DFT results

Crystal  Space group  System  experimental value  Functional  Remark  Result
triclinic F2 Mg1 Mn2 O8 P2  P-1  Sn atom occupying a P lattice site, 1 in 4  -  PBEsol0  doubtful: the cell isn't fully relaxed  theoretical largest gap near E_F 3.816 eV; theoretical energy gap between occupied and unoccupied states 3.816 eV; M_tot per cell 1 Bohr magnetons; largest atomic spin magnetic moment 3.394 Bohr magnetons
monoclinic Ag1 S2  Cc  neutral Ag vacancy (site 2 of 2), 36-atom cell  -  LDA  -  theoretical largest gap near E_F 1.459 eV; theoretical energy gap between occupied and unoccupied states 0.000 eV
monoclinic As4 Ga1 In4 P1  Cm  Sb atom occupying an As lattice site (site 4 of 4), 8.33% Sb  -  HSE06  -  theoretical largest gap near E_F 0.579 eV; theoretical energy gap between occupied and unoccupied states 0.579 eV
orthorhombic BaSi2  Pnma  -  band gap = 1.24 eV (diffuse reflectance)  GW (G0W0@r2SCAN)  -  theoretical largest gap near E_F 1.453 eV; theoretical energy gap between occupied and unoccupied states 1.453 eV
tetragonal Cd3 S4 Zn1  P-4m2  Ga atom occupying a Cd lattice site (site 2 of 2), 1 in 12  -  HSE06  -  theoretical largest gap near E_F 2.079 eV; theoretical energy gap between occupied and unoccupied states 0.000 eV
monoclinic Ag2 Ba2 Ca1 S4  C2/m  -  -  PBEsol  -  theoretical largest gap near E_F 1.391 eV; theoretical energy gap between occupied and unoccupied states 1.391 eV
AlB2PAs2  Imm2  -  -  r2SCAN  -  theoretical largest gap near E_F 0.957 eV; theoretical energy gap between occupied and unoccupied states 0.957 eV
GaBAs2  P3m1  -  -  r2SCAN+D4  -  theoretical largest gap near E_F 0.442 eV; theoretical energy gap between occupied and unoccupied states 0.442 eV